First-principles data

InSbSe<sub>3</sub> (Cmc2<sub>1</sub>), 2D sheet, 2L by HSE06+D3 => calculated bandgap 0.9 eV [measured: bulk InSbSe3 (α, orthorhombic): band gap 1.1 eV]
ordered Zr<sub>0.5</sub>Ti<sub>0.5</sub>Te<sub>2</sub> (P2/m) by r²SCAN+D3(BJ)-ATM => DOS near E<sub>F</sub> (about ±0.4 eV) 0.390 states/eV per atom
S<sub>4</sub>Se<sub>2</sub>TiZr<sub>2</sub> (Cm), 2D sheet, 1L by LDA (remark: doubtful: it includes the strain energy of another functional's geometry) => heat of formation -1.4 eV atom⁻¹
(110)-oriented Au<sub>8</sub>Cu<sub>2</sub>Mn surface (C2/m), 7.7 Å slab by HSE => net spin moment 0.4 μB/atom
A15 AlV<sub>3</sub>, In<sub>Al</sub>, 25% In doping by GGA-PBEsol => DOS near E<sub>F</sub> (about ±0.4 eV) 1.357 states/eV per atom
HfN<sub>7</sub>NbTi<sub>5</sub> (Imm2), Mo<sub>Ti</sub> (site 5 of 5), 20% Mo doping by r²SCAN => unit cell dimension a 3.037 angstrom, cell length b 4.356 angstrom, unit-cell edge length c 21.36 angstrom, average distance from the dopant site to its 6 nearest neighbors 2.179 angstrom, volume change per atom 0.807 %
(110)-oriented PdSrTe surface (I4<sub>1</sub>md), 4.7 Å slab by optB88-vdW => electron affinity 3.5 eV
GeMn<sub>3</sub> (P6<sub>3</sub>/mmc), In<sub>Ge</sub>, 25% In doping by LDA => DOS near E<sub>F</sub> (about ±0.4 eV) 1.333 states/eV per atom, spin polarisation of the electronic states near the Fermi level 42.10 %, cell spin magnetic moment 15 μ_B, largest single-site spin moment (m<sub>max</sub>) 1.296 μ_B
(100)-oriented CaCl<sub>6</sub>CsMn surface (C2), 10.4 Å slab by HSE12 => valence band maximum below the vacuum level 8.2 eV
MgHg3Te4 (Pmn21), neutral Te-on-Hg antisite (site 2 of 2), 32-atom cell by HISS => calculated largest energy gap near the Fermi level 1.164 eV, calculated HOMO-LUMO gap 1.164 eV
(100)-oriented Au<sub>2</sub>RhSc surface (I4/mmm), 5.8 Å slab by HSE => calculated bandgap 0.0 eV
C<sub>5</sub>CrMo<sub>3</sub>W (Amm2), Co<sub>Cr</sub>, 1/5 substitution by vdW-DF-C09 => DOS near E<sub>F</sub> (about ±0.4 eV) 0.277 states/eV per atom
RuTi<sub>4</sub> (R-3m) by r²SCAN => unit cell dimension a 4.461 angstrom, unit-cell edge length c 13.86 angstrom, mass per unit volume 6.099 g/cm^3, average distance from each atom to its closest neighbor 2.599 angstrom, minimum nearest-neighbour distance 2.516 angstrom
BaCuSF (P4/nmm), (100) surface, 16.1 Å film by HSE => valence band maximum below the vacuum level 4.0 eV
HfN<sub>5</sub>NbZr<sub>3</sub> (I4mm) by r²SCAN+D3(BJ) => mean atomic volume 12 A^3/atom
ordered GaP<sub>0.5</sub>As<sub>0.5</sub> (R-3m) by HSE => calculated bandgap 1.1 eV [measured: GaP0.5As0.5 (alloy, F-43m): band gap 2.0 eV (300 K)]
(0001)-oriented CrCu<sub>3</sub>Pd<sub>3</sub> surface (P6<sub>3</sub>/m), 11.0 Å slab by GAM (remark: not the ground state) => net spin moment 0.6 μB/atom
kesterite Cu<sub>2</sub>S<sub>4</sub>SnZn by PBEsol+D3(BJ) => calculated HOMO-LUMO gap 0.150 eV
Ba2Zn6Sn3 (P31m), La substituting for Ba, 1 in 6 by MS0 => DOS near E<sub>F</sub> (about ±0.4 eV) 0.252 states/eV per atom
AgF<sub>6</sub>V (C2/m) by GGA-PBEsol => heat of formation -2.3 eV atom⁻¹
(10-11)-oriented AuPd<sub>2</sub>Sn<sub>4</sub> surface (R-3m), 11.2 Å slab by r²SCAN (remark: doubtful) => electron work function 4.4 eV
monoclinic KZrSe2F (No. 11), (010)-oriented surface, thickness t = 7.7 Å by HSE => valence band maximum below the vacuum level 5.9 eV
Ag<sub>12</sub>Sb<sub>3</sub>Sn (Fmm2) by GGA-PBEsol => heat of formation 0.0 eV atom⁻¹
Ba2CoB2O6 (C2/m), (100) surface, 12.5 Å film by HSE (remark: not the ground state) => calculated bandgap 3.9 eV